HfCuGa2 (P4/mmm); r²SCAN; resistivity from phonons at 300 K (in the basal plane): 15.77 μΩ cm; resistivity from phonons at 300 K (along c): 12.03 μΩ cm; electron-phonon coupling constant λ: 0.328; electrons' mean free path at 300 K: 11.05 nm
L10 CdPd; r²SCAN; resistivity from phonons at 300 K (in the basal plane): 4.322 μΩ cm; resistivity from phonons at 300 K (along c): 2.244 μΩ cm; electron-phonon coupling constant λ: 0.140; electrons' mean free path at 300 K: 37.80 nm
MgMoRu2 intermetallic (No. 123); r²SCAN; resistivity from phonons at 300 K (in the basal plane): 19.79 μΩ cm; resistivity from phonons at 300 K (along c): 54.29 μΩ cm; electron-phonon coupling constant λ: 0.929; electrons' mean free path at 300 K: 10.48 nm
zirconium boride (Zr2B) (No. 160); GGA-PBEsol; resistivity from phonons at 300 K (in the basal plane): 58.14 μΩ cm; resistivity from phonons at 300 K (along c): 250.2 μΩ cm; electron-phonon coupling constant λ: 0.856; electrons' mean free path at 300 K: 2.454 nm
C14 Al2Zr; GGA-PBEsol (remark: doubtful); resistivity from phonons at 300 K (in the basal plane): 41.48 μΩ cm; resistivity from phonons at 300 K (along c): 34.17 μΩ cm; electron-phonon coupling constant λ: 0.163; electrons' mean free path at 300 K: 10.49 nm
alpha-Ti (P63/mmc); GGA-PBEsol (remark: doubtful); resistivity from phonons at 300 K (in the basal plane): 54.37 μΩ cm; resistivity from phonons at 300 K (along c): 51.60 μΩ cm; electron-phonon coupling constant λ: 0.671; electrons' mean free path at 300 K: 2.465 nm [experiment: resistivity = 45.35 μΩ cm (α, hexagonal close-packed, single crystal, in the basal plane, 298 K), resistivity = 48 μΩ cm (single crystal, along c, 273 K), electron–phonon coupling constant = 0.38 (by McMillan's formula, from Tc and Debye temperature, mu* = 0.13)]
Pt2Cu intermetallic (No. 139); GGA-PBEsol; resistivity from phonons at 300 K (in the basal plane): 9.590 μΩ cm; resistivity from phonons at 300 K (along c): 12.08 μΩ cm; electron-phonon coupling constant λ: 0.357; electrons' mean free path at 300 K: 7.356 nm
Ni4InAl3 intermetallic (No. 123); r²SCAN; resistivity from phonons at 300 K (in the basal plane): 6.708 μΩ cm; resistivity from phonons at 300 K (along c): 9.551 μΩ cm; electron-phonon coupling constant λ: 0.316; electrons' mean free path at 300 K: 16.07 nm
Nb4ZnC2P (P-6m2); r²SCAN; resistivity from phonons at 300 K (in the basal plane): 32.47 μΩ cm; resistivity from phonons at 300 K (along c): 32.16 μΩ cm; electron-phonon coupling constant λ: 0.315; electrons' mean free path at 300 K: 7.382 nm
Ti3C2Si (No. 194); r²SCAN; resistivity from phonons at 300 K (in the basal plane): 17.29 μΩ cm; resistivity from phonons at 300 K (along c): 23.49 μΩ cm; electron-phonon coupling constant λ: 0.371; electrons' mean free path at 300 K: 8.944 nm [experiment: resistivity = 22 μΩ cm, resistivity = 22 μΩ cm (295 K)]
zirconium palladium germanide (ZrPdGe2) (No. 129), lattice fixed to that of ZrAuGe2; GGA-PBEsol; resistivity from phonons at 300 K (in the basal plane): 37.50 μΩ cm; resistivity from phonons at 300 K (along c): 57.74 μΩ cm; electron-phonon coupling constant λ: 0.443; electrons' mean free path at 300 K: 4.802 nm
AuZnAl4 (I41/amd), on the lattice of NiZnAl4; GGA-PBEsol; resistivity from phonons at 300 K (in the basal plane): 5.962 μΩ cm; resistivity from phonons at 300 K (along c): 6.680 μΩ cm; electron-phonon coupling constant λ: 0.222; electrons' mean free path at 300 K: 26.34 nm
Mo3W5 intermetallic (No. 119); r²SCAN; resistivity from phonons at 300 K (in the basal plane): 5.955 μΩ cm; resistivity from phonons at 300 K (along c): 5.900 μΩ cm; electron-phonon coupling constant λ: 0.314; electrons' mean free path at 300 K: 15.41 nm
Ta2CB (No. 164); r²SCAN; resistivity from phonons at 300 K (in the basal plane): 68.53 μΩ cm; resistivity from phonons at 300 K (along c): 61.29 μΩ cm; electron-phonon coupling constant λ: 1.014; electrons' mean free path at 300 K: 2.418 nm
Ga2NP (R3m); GGA-PBEsol (remark: doubtful); resistivity from phonons at 300 K (in the basal plane): 48.71 μΩ cm; resistivity from phonons at 300 K (along c): 77.29 μΩ cm; electron-phonon coupling constant λ: 0.186; electrons' mean free path at 300 K: 22.68 nm
SrCuSn intermetallic (No. 129); r²SCAN; resistivity from phonons at 300 K (in the basal plane): 21.19 μΩ cm; resistivity from phonons at 300 K (along c): 222.3 μΩ cm; electron-phonon coupling constant λ: 0.416; electrons' mean free path at 300 K: 7.073 nm
Ti2WAl intermetallic (No. 123); r²SCAN; resistivity from phonons at 300 K (in the basal plane): 21.83 μΩ cm; resistivity from phonons at 300 K (along c): 36.20 μΩ cm; electron-phonon coupling constant λ: 0.394; electrons' mean free path at 300 K: 5.739 nm
PtAg intermetallic (No. 164), lattice fixed to that of AuAg; r²SCAN; resistivity from phonons at 300 K (in the basal plane): 14.58 μΩ cm; resistivity from phonons at 300 K (along c): 17.00 μΩ cm; electron-phonon coupling constant λ: 0.531; electrons' mean free path at 300 K: 7.905 nm
TaTi3 (I4/mmm); r²SCAN; resistivity from phonons at 300 K (in the basal plane): 50.61 μΩ cm; resistivity from phonons at 300 K (along c): 41.57 μΩ cm; electron-phonon coupling constant λ: 1.185; electrons' mean free path at 300 K: 1.541 nm
lanthanum gallium silicide (LaGa6Si) (No. 123); r²SCAN; resistivity from phonons at 300 K (in the basal plane): 17.30 μΩ cm; resistivity from phonons at 300 K (along c): 89.84 μΩ cm; electron-phonon coupling constant λ: 0.826; electrons' mean free path at 300 K: 5.085 nm
yttrium oxide (YO) (No. 194); r²SCAN; resistivity from phonons at 300 K (in the basal plane): 68.28 μΩ cm; resistivity from phonons at 300 K (along c): 17.60 μΩ cm; electron-phonon coupling constant λ: 0.545; electrons' mean free path at 300 K: 4.570 nm
La2AsTe (No. 160); r²SCAN; resistivity from phonons at 300 K (in the basal plane): 50.39 μΩ cm; resistivity from phonons at 300 K (along c): 257.1 μΩ cm; electron-phonon coupling constant λ: 0.368; electrons' mean free path at 300 K: 4.158 nm
zirconium niobium nitride (ZrNb5N6) (No. 155); GGA-PBEsol; resistivity from phonons at 300 K (in the basal plane): 21.58 μΩ cm; resistivity from phonons at 300 K (along c): 30.24 μΩ cm; electron-phonon coupling constant λ: 0.187; electrons' mean free path at 300 K: 9.412 nm
hafnium tantalum niobium carbide (HfTaNbC3) (No. 107); r²SCAN; resistivity from phonons at 300 K (in the basal plane): 32.61 μΩ cm; resistivity from phonons at 300 K (along c): 20.76 μΩ cm; electron-phonon coupling constant λ: 0.926; electrons' mean free path at 300 K: 3.701 nm
strontium calcium rhodium germanide (SrCaRh2Ge2) (No. 99); r²SCAN; resistivity from phonons at 300 K (in the basal plane): 44.25 μΩ cm; resistivity from phonons at 300 K (along c): 42.50 μΩ cm; electron-phonon coupling constant λ: 0.532; electrons' mean free path at 300 K: 4.545 nm
GaNb4GeC2 (No. 187); r²SCAN; resistivity from phonons at 300 K (in the basal plane): 20.14 μΩ cm; resistivity from phonons at 300 K (along c): 57.91 μΩ cm; electron-phonon coupling constant λ: 0.407; electrons' mean free path at 300 K: 6.719 nm
TiHfCN (No. 187); r²SCAN; resistivity from phonons at 300 K (in the basal plane): 54.83 μΩ cm; resistivity from phonons at 300 K (along c): 31.24 μΩ cm; electron-phonon coupling constant λ: 0.615; electrons' mean free path at 300 K: 4.504 nm
strontium copper silicide (SrCu3Si2) (No. 191), lattice fixed to that of SrPt3Si2; r²SCAN; resistivity from phonons at 300 K (in the basal plane): 35.09 μΩ cm; resistivity from phonons at 300 K (along c): 20.80 μΩ cm; electron-phonon coupling constant λ: 0.828; electrons' mean free path at 300 K: 4.161 nm
Ta2Ir intermetallic (No. 140); r²SCAN; resistivity from phonons at 300 K (in the basal plane): 81.82 μΩ cm; resistivity from phonons at 300 K (along c): 76.92 μΩ cm; electron-phonon coupling constant λ: 0.730; electrons' mean free path at 300 K: 1.898 nm
Ti5HfC3N3 (No. 99); r²SCAN; resistivity from phonons at 300 K (in the basal plane): 29.56 μΩ cm; resistivity from phonons at 300 K (along c): 20.53 μΩ cm; electron-phonon coupling constant λ: 0.661; electrons' mean free path at 300 K: 4.402 nm
ZrTiCN (No. 160); GGA-PBEsol; resistivity from phonons at 300 K (in the basal plane): 14.67 μΩ cm; resistivity from phonons at 300 K (along c): 13.01 μΩ cm; electron-phonon coupling constant λ: 0.474; electrons' mean free path at 300 K: 7.264 nm
MoN (P63/mmc), +1.5% uniaxial strain along [0001]; GGA-PBEsol; resistivity from phonons at 300 K (in the basal plane): 11.97 μΩ cm; resistivity from phonons at 300 K (along c): 44.89 μΩ cm; electron-phonon coupling constant λ: 0.664; electrons' mean free path at 300 K: 5.063 nm